Computed values

In experiments on CuI (F-43m), the longitudinal speed of sound is 2.797 km/s (zincblende, single crystal, 300 K, Hill average of single-crystal constants, ultrasonic pulse) and the Debye temperature is 181 K (zincblende). AM05 gives marshite (CuI) a sound velocity, longitudinal of 3.39 km s⁻¹, a shear sound velocity of 1.71 km s⁻¹ and a Θ_D of 189 K.
Experimentally, MgB2 (P6/mmm) has a Debye temperature of 1050 K (fitted between 20 and 50 K, from the heat capacity's T³ term, on a powder). DFT-r2SCAN predicts that AlB2-type MgB2 (P6/mmm, #191) has a sound velocity, longitudinal of 11.0 km s⁻¹, a shear sound velocity of 6.92 km s⁻¹ and a Θ_D of 1041 K.
Measurements on RbC8 (Fddd) find a Debye temperature of 361.9 K (calorimetric, low-temperature calorimetry). optB88-vdW predicts that RbC8 (Fddd) has a sound velocity, longitudinal of 8.79 km s⁻¹, a shear sound velocity of 5.28 km s⁻¹ and a Θ_D of 341 K.
Experimentally, Pd (Fm-3m) has a longitudinal speed of sound of 4372 m/s (polycrystal, 293 K), a transverse speed of sound of 2.005 km/s (cubic, 0 K) and a Debye temperature of 275 K (from elastic constants, elastic constants extrapolated to 0 K). vdW-DF3-opt2 gives face-centered cubic Pd a sound velocity, longitudinal of 4.57 km s⁻¹, a shear sound velocity of 2.01 km s⁻¹ and a Θ_D of 271 K.
LAK gives Ni3TeO6 (R3) a sound velocity, longitudinal of 6.73 km s⁻¹, a shear sound velocity of 3.58 km s⁻¹ and a Θ_D of 541 K.
In experiments on Sr2RuO4 (I4/mmm), the Debye temperature is 417 K (polycrystal, calorimetric, low-temperature limit, fit 4-12 K, relaxation calorimetry). r²SCAN+D4 gives layered perovskite Sr2RuO4 a sound velocity, longitudinal of 6.56 km s⁻¹, a shear sound velocity of 3.66 km s⁻¹ and a Θ_D of 504 K.
rVV10 predicts that the Ce-Pd-Bi compound Ce3Pd3Bi4 (I-43d, #220) has a sound velocity, longitudinal of 3.39 km s⁻¹, a shear sound velocity of 1.75 km s⁻¹ and a Θ_D of 196 K.
As measured, ZnSb (Pbca) has a longitudinal speed of sound of 3.912 km/s (300 K, Hill average of the ultrasonic elastic constants of Balazyuk et al.), a transverse speed of sound of 2.25 km/s (at room temperature, from ultrasonic elastic constants) and a Debye temperature of 248 K (orthorhombic ZnSb, single crystal, calorimetric, heat capacity). BLYP predicts that CdSb-type ZnSb has a sound velocity, longitudinal of 3.43 km s⁻¹, a shear sound velocity of 2.04 km s⁻¹ and a Θ_D of 222 K.
Experiment gives InN (P63mc) a Debye temperature of 660 K (calorimetric, fit over narrow temperature range, heat capacity Debye fit). vdW-DF2 gives wurtzite InN (P63mc) a sound velocity, longitudinal of 5.20 km s⁻¹, a shear sound velocity of 2.85 km s⁻¹ and a Θ_D of 367 K.
When CdSiP2 (I-42d) is measured, the Debye temperature is 282 K (chalcopyrite). OFR2 gives CdSiP2 (I-42d) a sound velocity, longitudinal of 5.84 km s⁻¹, a shear sound velocity of 3.18 km s⁻¹ and a Θ_D of 379 K.
vdW-DF3-opt2 predicts that trirutile-type NiTa2O6 has a sound velocity, longitudinal of 6.09 km s⁻¹, a shear sound velocity of 3.19 km s⁻¹ and a Θ_D of 462 K.
Experiment gives InSb (F-43m) a longitudinal speed of sound of 3.7 km/s, a transverse speed of sound of 1.91 km/s (293 K) and a Debye temperature of 203 K (zincblende, 300 K). BEEF-vdW gives InSb-I a sound velocity, longitudinal of 3.33 km s⁻¹, a shear sound velocity of 1.87 km s⁻¹ and a Θ_D of 183 K.
Experiment gives Nd3Ni13B2 (P6/mmm) a Debye temperature of 285.9 K (calorimetric). revPBE+D3 predicts that Nd3Ni13B2 (P6/mmm) has a sound velocity, longitudinal of 5.56 km s⁻¹, a shear sound velocity of 3.06 km s⁻¹ and a Θ_D of 433 K.
DFT (LDA) gives haydeeite (Cu3Mg(OH)6Cl2) a sound velocity, longitudinal of 5.18 km s⁻¹, a shear sound velocity of 2.88 km s⁻¹ and a Θ_D of 440 K.
Experiment gives Sc3In (P63/mmc) a Debye temperature of 343 K (from elastic constants, sound velocity). DFT-PBE gives hexagonal Sc3In (P63/mmc) a sound velocity, longitudinal of 5.10 km s⁻¹, a shear sound velocity of 2.96 km s⁻¹ and a Θ_D of 343 K.
When EuIr2Si2 (I4/mmm) is measured, the Debye temperature is 270 K (single crystal, calorimetric, low-temperature specific heat). DFT (LDA) predicts that the europium iridium silicide EuIr2Si2 (I4/mmm, #139) has a sound velocity, longitudinal of 5.10 km s⁻¹, a shear sound velocity of 3.01 km s⁻¹ and a Θ_D of 390 K.